Calculated properties

| Formula | Symmetry | Theory | Result | observed |
|---|---|---|---|---|
| As8O11 | P1 | DFT (r2SCAN) | mean atomic volume 17.2 A^3/atom | - |
| Nb2AlB3 | P6/mmm | DFT-LDA | magnetic moment per atom 0.00 μ_B/atom | - |
| PtSe2 | R-3m | r2SCAN+D4 | mean atomic volume 22.8 A^3/atom | PtSe2 (P-3m1): volume 20.18 Å³/atom (diffraction) |
| cubic K2Sn2O3 | - | DFT (r2SCAN) | density ρ 4.13 g cm⁻³; energy relative to the most stable decomposition products -54 meV atom⁻¹; cohesive energy per atom 3.96 eV atom⁻¹ | K2Sn2O3 (rhombohedral, R-3m): density 3.98 g/cm³ |
| rosiaite-type SrSb2O6 | - | an optimally tuned hybrid (PBE-based) | tuned percentage of short-range HF exchange 26.8 %; spread of the WF selected for tuning 0.89 Å² | - |
| Cs2AgGeCl5 | Cm | DFT (r2SCAN) | formation enthalpy -1.49 eV atom⁻¹ | - |
| ZnN4H8Cl2 | C2/m | r2SCAN+D4 | mean atomic volume 9.3 A^3/atom | volume 9.44 Å³/atom (diffraction) |
| wurtzite-derived beta-CuGaO2 | - | hybrid DFT (HSE06) | theoretical VBM–CBM gap 1.56 eV | band gap 1.47 eV (powder, diffuse reflectance absorption edge) |
| Ti2AlB2 | P6_3/mmc | DFT (r2SCAN) | density ρ 3.99 g cm⁻³; energy relative to the most stable decomposition products 16 meV atom⁻¹; cohesive energy per atom 5.90 eV atom⁻¹; DOS at E_F 0.31 per eV per atom | - |
| Na3Ga3S4 | C2/m | DFT (r2SCAN) | formation enthalpy -0.96 eV atom⁻¹ | - |
| LiSrInN2 | P2/m | DFT (r2SCAN) | formation enthalpy -0.51 eV atom⁻¹ | - |
| NaLaS2 | Fd-3m | r2SCAN, Reuss's bound at 300 K | r2SCAN Reuss-averaged bulk modulus at 300 K 39 GPa | - |